Computed values

Q: What does r2SCAN+rVV10 give for Ca₅In₂Sb₆ (space group Pbam, No. 55)?
A: The largest principal value of the r2SCAN BTE lattice thermal conductivity tensor at 300 K is 2.03 W/(m K).

Task: estimate the r²SCAN result for the (001) surface of GdAgTe2 (space group P-421m).
Answer: IP 5.32 eV

Task: estimate the G₀W₀@r2SCAN result for Rb₃TeSe₂ (space group P6̄2m, No. 189).
Answer: Nv*K* (electrons, G_0W_0) 47.4, G₀W₀ conduction-band effective mass in the light-mass direction 0.08 m₀, assured electron complexity factor (G0W0) 29.9 and assured electron DOS mass mde from one-shot GW 2.20 m₀

Q: What does r2SCAN+U give for FeZrSbO₆ (space group P312, No. 149)?
A: The maximum local magnetic moment is 4.02 μ_B, the saturation magnetization is 0.00 T and the magnetic energy difference ΔE = E_other − EFM (lowest-energy other order) is -3 meV per magnetic atom.

Q: What does r²SCAN give for ZrBe13 (space group Fm-3c)?
A: The formation energy is -0.21 eV/atom.

Task: estimate the derived from AMSET without the carriers' screening of phonons (r2SCAN's bands fitted to HSE06's, with spin-orbit coupling), and from the phonons' Boltzmann equation (r2SCAN) result for RbGe3As3 (space group Pnma).
Answer: figure of merit zT at 600 K and optimal hole doping, with κl scaled from its 300 K value 0.402

Task: estimate the r²SCAN result for Ni₁₄AlSn (space group P4/mmm, No. 123) (remark: the magnetic order is undecided).
Answer: maximum local magnetic moment 0.93 μ_B, saturation magnetization 0.52 T, spin polarization ratio at the Fermi energy (absolute value) 73 % and magnetic energy difference ΔE = E_other − EFM (lowest-energy other order) 2 meV per magnetic atom

Task: estimate the phonons alone in r2SCAN, at 300 K result for Ti₃VC₄ (space group Cmmm, No. 65).
Answer: electron λ_mfp (300 K, r2SCAN) 5.5 nm

Task: estimate the Boltzmann equation in r2SCAN result for PbAl₂O₄ (space group Ama2, No. 40).
Answer: wave-like tunneling fraction of the lattice thermal conductivity at 300 K from the Boltzmann transport equation with r2SCAN 16.73 %, ratio of maximum to minimum directional lattice thermal conductivity at 300 K from the Boltzmann transport equation with the r2SCAN functional 1.50, 300 K lattice thermal conductivity (LTC) in the lowest-κ direction from r2SCAN Boltzmann transport calculations 1.83 W/(m K), mode-averaged phonon linewidth normalized by frequency at 300 K with the r2SCAN meta-GGA 2.8 % and mean κ_lat at T = 300 K obtained by solving the phonon Boltzmann equation with r2SCAN force constants 2.21 W/(m K)

Task: estimate the r2SCAN+rVV10 result for Ba₃Sc₄O₉ (space group R3̄m, No. 166).
Answer: net magnetic moment μ 0.00 Bohr magnetons per atom

Q: What does vdW-DF-cx give for BaCu₂Sn₂ (space group C2/m, No. 12)?
A: The density is 7.15 g/cm3, the energy above the lowest-energy combination of other phases is 15 meV per atom and the electronic DOS g(EF) is 0.49 per eV per atom.

Task: estimate the r²SCAN result for Tl₂MgCl₄ (space group I4/mmm, No. 139).
Answer: net magnetic moment μ 0.00 Bohr magnetons per atom

Task: estimate the r²SCAN result for the (100) surface of La2S3 (space group P21/m).
Answer: surface energy per unit area 0.70 J/m²

Q: What does r2SCAN+U give for Ba2ZnWO6 (space group Fm-3m)?
A: The lattice thermal conductivity along the a axis at 300 K from the Boltzmann transport equation with r2SCAN+U is 4.46 W/(m K), the lattice thermal conductivity along the b axis at 300 K (BTE, r2SCAN+U) is 4.46 W/(m K), the κL along c at 300 K (r2SCAN+U, phonon BTE) is 4.46 W/(m K), the lattice thermal conductivity along the most conductive direction at 300 K (BTE, r2SCAN+U) is 4.46 W/(m K), the phonon mean free path at 50% cumulative lattice thermal conductivity at 300 K (BTE, r2SCAN+U) is 10.6 nm and the average lattice thermal conductivity of the isotopically pure crystal at 300 K (BTE, r2SCAN+U) is 4.48 W/(m K).

Q: What does HSE give for LiInF₄ (space group Pbcn, No. 60)?
A: The volume is 11.8 Å^3/atom.
Experiment gives LiInF4 (Pbcn) a volume of 11.54 Å³/atom (diffraction).

Q: What does r2SCAN+rVV10 give for V₈Sn(100) (space group I4/mmm, No. 139)?
A: The surface energy per unit area is 2.65 J/m².

Q: What does HSE give for Na₂SnS₂ (space group Pnma, No. 62)?
A: The theoretical band-gap energy is 0.95 eV.

Q: What does Boltzmann equation in r2SCAN give for AgZn₂InTe₄ (space group I4̄2m, No. 121)?
A: The wave-like tunneling fraction of the lattice thermal conductivity at 300 K from the Boltzmann transport equation with r2SCAN is 2.28 %, the ratio of maximum to minimum directional lattice thermal conductivity at 300 K from the Boltzmann transport equation with the r2SCAN functional is 1.06, the 300 K lattice thermal conductivity (LTC) in the lowest-κ direction from r2SCAN Boltzmann transport calculations is 3.62 W/(m K), the r2SCAN Boltzmann-equation mean phonon linewidth relative to frequency at 300 K is 1.69 % and the directionally averaged lattice contribution to the thermal conductivity at 300 K (DFT, r2SCAN) is 3.8 W/(m K).

Task: estimate the r²SCAN result for Sc₂Ge₃(110) (space group Immm, No. 71).
Answer: surface energy per unit area 0.99 J/m²

Q: What does r²SCAN give for the (211) surface of Ti5GeSi2 (space group I4/mcm)?
A: The surface energy per unit area is 2.15 J/m².

Task: estimate the r2SCAN+rVV10 result for CuInSiS₄ (space group I4̄, No. 82).
Answer: K0 49 GPa

Q: What does r2SCAN with the gap of HSE06, with independent particles give for AgAlTe₂ (space group I4̄2d, No. 122) (gap: HSE06, wavelength: 334, period: 90, width: 27, height: 137)?
A: The film refractive index at 334 nm is 3.43 and the Im(ñ) of the film at 334 nm is 1.16.

Q: What does r²SCAN give for Ca7Ge3N2 (space group Cmmm)?
A: The shear elastic modulus is 39 GPa and the modulus of elasticity in tension is 94 GPa.

Q: What does r2SCAN+U with the gap of HSE06, with independent particles give for alpha-MnMoO4-type CrVO4 (space group C2/m)?
A: The Im(ñ) of the film at 365 nm is 0.00 and the film refractive index at 365 nm is 2.60.

Q: What does r2SCAN+rVV10 give for Li₂GeF₆ (space group P321, No. 150)?
A: The shear elastic modulus is 31 GPa and the modulus of elasticity in tension is 78 GPa.

Task: estimate the Boltzmann equation in r2SCAN+U+rVV10 result for Cu₃MgV₄O₁₄ (space group P1, No. 1).
Answer: coherence fraction κC/κL at 300 K (r2SCAN+U, BTE) 60.00 % and average frequency-normalised phonon broadening at 300 K from r2SCAN+U Boltzmann transport calculations 7.70 %

Q: What does GGA-PBEsol give for LaAg₄Ga₂ (space group Cmmm, No. 65)?
A: The volume is 19.4 Å^3/atom.

Q: What does r²SCAN give for BaWN₃(102̄) (space group P2₁/c, No. 14)?
A: The IP is 3.30 eV.

Task: estimate the r²SCAN result for MgHg2Cd2Te5 (space group I-4m2).
Answer: theoretical band-gap energy 0.64 eV

Task: estimate the r²SCAN result for Tl₃F₅ (space group Pnma, No. 62) (gap: G0W0, wavelength: 589, thickness: 500).
Answer: theoretical EP at the smallest direct gap 0.06 eV

Q: What does r²SCAN give for RhSbTe(100) (space group P2₁3, No. 198)?
A: The IP is 4.87 eV.

Q: What does time-dependent r2SCAN give for Ba3Pt4As4 (space group Immm)?
A: The TDDFT principal electron energy-loss peak position is 24.9 eV.